Computed values

compound & space group & case & theory & remark & result & experiment \\
\hline
CdCu$_{3}$S$_{2}$Se$_{2}$ & P3m1, trigonal & - & PBEsol & - & ΔE$_{f}$ -0.20 eV per atom & - \\
cubic Ba$_{2}$CaWO$_{6}$ & - & lattice fixed to that of Sr$_{2}$CaWO$_{6}$ & PBEsol & - & average nearest-neighbor distance 2.144 Å; average of the 12 shortest interatomic distances from the Ba site 2.920 Å & - \\
wurtzite AlN & P63mc & - & PBE+D3(BJ) & - & average volume per atom 10.4 Å3/atom & volume 10.43 Å³/atom (diffraction) \\
VSnSe$_{4}$ & P-3m1, trigonal & under uniaxial strain of +1% in the [11-20] direction & PBE+D3(BJ) & - & D(E) averaged from about 0.4 eV below to about 0.4 eV above E$_{F}$ 0.485 states/eV per atom; spin polarisation of the electronic states near the Fermi level 70.26 %; highest spin magnetic moment among all atomic sites 1.340 Bohr magnetons; strain energy E$_{s}$ 0.438 meV/atom; uniaxial normal stress (compression negative) 0.671 GPa & - \\
MgAlSi & P4/nmm & - & r²SCAN & - & ΔE$_{f}$ 0.00 eV per atom & - \\
CaCu5-type SrCu$_{5}$ & - & -3% (0001) biaxial strain & PET-OMAD-S (machine-learned potential) & - & lowest zone-centre optic mode frequency (negative when imaginary) 71.29 cm⁻¹ & - \\
HfSi$_{2}$CGe$_{2}$ & Imm2, orthorhombic & - & PBE & - & ΔE$_{f}$ 0.12 eV per atom & - \\
Sc$_{3}$Ti$_{2}$N$_{3}$O$_{4}$ & I-4m2, tetragonal & - & PBEsol & - & ΔE$_{f}$ -2.30 eV per atom & - \\
WVGe$_{2}$ & Pmm2, orthorhombic & - & PET-OMAD-S (machine-learned potential) & - & ΔE$_{f}$ -0.02 eV per atom & - \\
CoCuGeSi & Pmc2$_{1}$, orthorhombic & under uniaxial strain of +2.4% in the [010] direction & optB88-vdW & - & D(E) averaged from about 0.2 eV below to about 0.2 eV above E$_{F}$ 0.347 states/eV per atom & - \\
Nb$_{3}$MoS$_{8}$ & Pmm2, orthorhombic & under uniaxial strain of +2% in the [001] direction & rev-vdW-DF2 & - & unit-cell edge length a 3.270 Å; cell parameter along the b axis 12.11 Å; length of lattice vector c 5.817 Å; crystal density 4.549 g/cc; average nearest-neighbor distance 2.454 Å; shortest Nb–X distance (X in the first shell) 2.460 Å & - \\
Li$_{2}$Fe$_{3}$NbO$_{8}$ & Cc, monoclinic & - & PBE+U & - & magnetic moment per atom 0.00 Bohr magnetons per atom & - \\
SnGeC14 & P-4m2 & -1% biaxial strain in the (001) plane & PBE & - & unit-cell edge length a 5.521 Å; length of lattice vector c 3.967 Å; crystal density 4.936 g/cc; average nearest-neighbor distance 1.665 Å; shortest Sn–X distance (X in the first shell) 1.940 Å; maximum first-shell Sn–neighbour separation r$_{max}$ 1.940 Å & - \\
Co & Fd-3m, cubic & - & PET-OMat-S (machine-learned potential) & - & isotropic shear modulus μ (Hill approximation) 77.56 GPa; Young's modulus E in the Hill approximation 202.4 GPa; structural energy difference ΔE relative to the hcp phase 205.9 meV/atom; ν$_{VRH}$ 0.305; longitudinal acoustic velocity (polycrystalline average) 5.674 km/s; transverse elastic wave velocity in the polycrystal 3.006 km/s & Co (P63/mmc): shear modulus 76.532 GPa, Poisson's ratio 0.32 (single crystal, Voigt-Reuss average of measured single-crystal constants), transverse speed of sound 3.1 km/s (293 K); Co (hcp, P63/mmc): Young's modulus 206.8 GPa, longitudinal speed of sound 5730 m/s (293 K) \\
lonsdaleite Ge & - & - & AM05 & - & average volume per atom 23.2 Å3/atom & Ge (Fd-3m): volume 22.63 Å³/atom (298 K, diffraction) \\
ZnSiPAs & R3m & -2% biaxial strain in the (0001) plane & PBE & - & out-of-plane strain normal to (0001) 1.078 % & - \\
PtPdAu$_{2}$ & P2/m, monoclinic & - & SevenNet-0 (machine-learned potential) & - & ΔE$_{f}$ 0.00 eV per atom & - \\
AgY$_{2}$Ge$_{2}$ & P4/mbm, tetragonal & -1% (100) biaxial strain & PBE & doubtful: the average over energy may be far from the value at the Fermi level itself, and can even change the other way & D(E) averaged from about 0.2 eV below to about 0.2 eV above E$_{F}$ 0.520 states/eV per atom & - \\
Pb2ZrTiO6 & P4/mmm & - & LDA & - & hole conductivity effective mass (directional harmonic mean) 0.417 mₑ & - \\
ScTi$_{4}$TaGa$_{8}$ & C2/m, monoclinic & under uniaxial strain of -2% in the [001] direction & LDA & - & D(E) averaged from about 0.4 eV below to about 0.4 eV above E$_{F}$ 0.677 states/eV per atom & - \\
FeTaF$_{6}$ & P4$_{2}$/mcm, tetragonal & - & PBE+U & - & magnetic moment per atom 0.38 Bohr magnetons per atom & - \\
W$_{3}$TaSi$_{5}$ & Cm, monoclinic & - & PBEsol & - & D(E) averaged from about 0.2 eV below to about 0.2 eV above E$_{F}$ 0.378 states/eV per atom & - \\
TiW & Cmmm, orthorhombic & strained +2.4% in shear between [010] and [100] & PBEsol & without LO-TO splitting & top zone-centre optical mode 239 cm⁻¹ & - \\
Fe$_{2}$Co$_{2}$PtNi & Amm2, orthorhombic & (001)-plane biaxial strain: +2%, cell clamped out of plane & PBE & doubtful & strain energy E$_{s}$ 11.16 meV/atom & - \\